Computed values

1. LiOs2CuO6 (R32, #155): PBE+U density of states within about 0.2 eV of the Fermi level 0.636 states/eV per atom
2. W4Ta (R-3m, #166): SCAN density of states within about 0.2 eV of the Fermi level 0.363 states/eV per atom
3. NbPdCo2Si4 (Pm, #6), at 8 GPa: DFT (PBE) density of states within about 0.2 eV of the Fermi level 0.471 states/eV per atom
4. Li3Pb (Fm-3m, #225), at the lattice parameters of Li3Au: DFT (PBE) density of states within about 0.2 eV of the Fermi level 0.278 states/eV per atom, mean Fermi velocity 9.167 10⁵ m/s
5. TiMoS2Se2 (P3m1, #156): vdW-DF-cx (remark: doubtful) density of states within about 0.2 eV of the Fermi level 0.220 states/eV per atom
6. CoPd (Pmm2, #25), FM state: DFT (PBE) density of states within about 0.2 eV of the Fermi level 1.013 states/eV per atom, spin polarisation near the Fermi level -72.74 %, largest spin moment on one atom 1.936 μB [expt.: CoPd (alloy, Fm-3m): ordered moment = 2 μB (for Co, neutron diffuse scattering)]
7. BaAl4 (I4/mmm, #139), [001] axis strained uniaxially by +1.5%: revPBE+SOC density of states within about 0.2 eV of the Fermi level 0.271 states/eV per atom
8. SnHgSeTe (Pmm2, #25), +4.5% [010] uniaxial strain, lateral dimensions fixed: DFT (r2SCAN) density of states within about 0.2 eV of the Fermi level 0.184 states/eV per atom, mean Fermi velocity 6.379 10⁵ m/s, energy relative to the unstrained cell 15.27 meV/atom, uniaxial stress, positive in tension 3.363 GPa
9. AlB2-type TiB2 (P6/mmm), at 8 GPa: PW91 density of states within about 0.2 eV of the Fermi level 0.123 states/eV per atom
10. Au3Cu3Sn2 (P-6m2, #187), under biaxial strain of +2% in the (0001) plane, other dimensions fixed: DFT (PBE) density of states within about 0.2 eV of the Fermi level 0.294 states/eV per atom, energy relative to the unstrained cell 6.919 meV/atom, mean in-plane stress, positive in tension 3.186 GPa
11. Sn3Si5 (R3m, #160), under biaxial strain of +1.6% in the (0001) plane: DFT-LDA density of states within about 0.2 eV of the Fermi level 0.036 states/eV per atom, energy relative to the unstrained cell 5.898 meV/atom, mean in-plane stress, positive in tension 2.361 GPa
12. NbTaCo2 (P4/mmm, #123): revPBE (remark: doubtful) density of states within about 0.2 eV of the Fermi level 0.622 states/eV per atom, spin polarisation near the Fermi level 25.94 %
13. CrB-type calcium monosilicide (Cmcm, #63): revPBE+D3(BJ) density of states within about 0.2 eV of the Fermi level 0.440 states/eV per atom
14. Li2AuGa (F-43m, #216): DFT (PBE) density of states within about 0.2 eV of the Fermi level 0.304 states/eV per atom, mean Fermi velocity 10.15 10⁵ m/s
15. Fe7Pt (Im-3m, #229), at the lattice parameters of Fe7Co: WC density of states within about 0.2 eV of the Fermi level 1.122 states/eV per atom, spin polarisation near the Fermi level 2.72 %, largest spin moment on one atom 2.186 μB
16. Pt3Zn3Sn2 (Pm), +1.6% uniaxial strain along [010]: DFT (PBE) density of states within about 0.2 eV of the Fermi level 0.425 states/eV per atom, energy relative to the unstrained cell 0.675 meV/atom, uniaxial stress, positive in tension 0.642 GPa
17. ThDy (Pm-3m, #221): DFT (r2SCAN) (remark: not the ground state) density of states within about 0.2 eV of the Fermi level 3.882 states/eV per atom, mean Fermi velocity 1.573 10⁵ m/s, spin polarisation near the Fermi level -66.92 %, largest spin moment on one atom 4.573 μB
18. WZrS4, sheet, +1% uniaxial strain in its plane, at right angles to a shortest lattice vector: DFT (r2SCAN) density of states within about 0.2 eV of the Fermi level 0.512 states/eV per atom
19. TiS2 (titanium(IV) sulfide) (P-3m1, #164), under biaxial strain of +2.4% in the (0001) plane, other dimensions fixed: LDA (VWN) (remark: doubtful) density of states within about 0.2 eV of the Fermi level 0.176 states/eV per atom
20. VW2CN2 (Cm, #8), under biaxial strain of +3% in the (010) plane, other dimensions fixed: DFT (PBEsol) density of states within about 0.2 eV of the Fermi level 0.376 states/eV per atom, energy relative to the unstrained cell 49.27 meV/atom, mean in-plane stress, positive in tension 26.33 GPa
21. Nb2C (P-3m1): DFT (PBEsol) density of states within about 0.2 eV of the Fermi level 0.477 states/eV per atom, mean Fermi velocity 2.899 10⁵ m/s, Drude plasma energy (along c) 3.297 eV, resistivity times mean free path, ρλ (mean over directions) 18.71 10⁻¹⁶ Ω m², resistivity times mean free path, ρλ (in the basal plane) 18.76 10⁻¹⁶ Ω m², resistivity times mean free path, ρλ (along c) 18.61 10⁻¹⁶ Ω m²
22. Hf2CS2 (I4/mmm, #139): rVV10 density of states within about 0.2 eV of the Fermi level 0.117 states/eV per atom
23. YSc (P-6m2, #187), under biaxial strain of +1.2% in the (0001) plane: DFT (PBE) density of states within about 0.2 eV of the Fermi level 1.931 states/eV per atom, energy relative to the unstrained cell 2.454 meV/atom, mean in-plane stress, positive in tension 1.143 GPa
24. WTiO4 (Cmmm), +1.2% shear strain between [100] and [001]: DFT (r2SCAN) density of states within about 0.2 eV of the Fermi level 0.608 states/eV per atom
25. HfTa3C2N2 (P3m1, #156), [0001] axis strained uniaxially by -0.8%: DFT (PBE) density of states within about 0.2 eV of the Fermi level 0.418 states/eV per atom, energy relative to the unstrained cell 0.981 meV/atom, uniaxial stress, positive in tension -3.845 GPa
26. TiVO4 (I-4m2, #119), under biaxial strain of +3.6% in the (001) plane: DFT (r2SCAN) density of states within about 0.2 eV of the Fermi level 0.603 states/eV per atom, spin polarisation near the Fermi level 99.99 %, largest spin moment on one atom 0.856 μB
27. fluorite-type CoSi2 (Fm-3m): PW91 density of states within about 0.2 eV of the Fermi level 0.353 states/eV per atom, mean Fermi velocity 7.354 10⁵ m/s
28. InCu3O2 (R-3m): PBE+D3(BJ) density of states within about 0.2 eV of the Fermi level 0.072 states/eV per atom
29. Ti2SiGe (C2/m, #12), sheared by +5.4% between the [001] and [010] axes: AM05 density of states within about 0.2 eV of the Fermi level 0.555 states/eV per atom, energy relative to the unstrained cell 6.892 meV/atom, shear stress 2.980 GPa
30. NiFe (P-6m2): DFT (PBEsol) density of states within about 0.2 eV of the Fermi level 0.929 states/eV per atom, mean Fermi velocity 3.162 10⁵ m/s, spin polarisation near the Fermi level -44.27 %, largest spin moment on one atom 2.376 μB [expt.: Fe0.5Ni0.5 (alloy, Fm-3m): ordered moment = 2.6 μB (for Fe, neutron diffraction and magnetometry)]
31. SrMn2BiO6 (I4mm, #107), [100] axis strained uniaxially by -3.6%: DFT (PBEsol) density of states within about 0.2 eV of the Fermi level 0.135 states/eV per atom, spin polarisation near the Fermi level 75.95 %, largest spin moment on one atom 2.771 μB, energy relative to the unstrained cell 11.66 meV/atom, uniaxial stress, positive in tension -9.289 GPa
32. Cd3PAs (Cmme, #67): RPBE density of states within about 0.2 eV of the Fermi level 0.243 states/eV per atom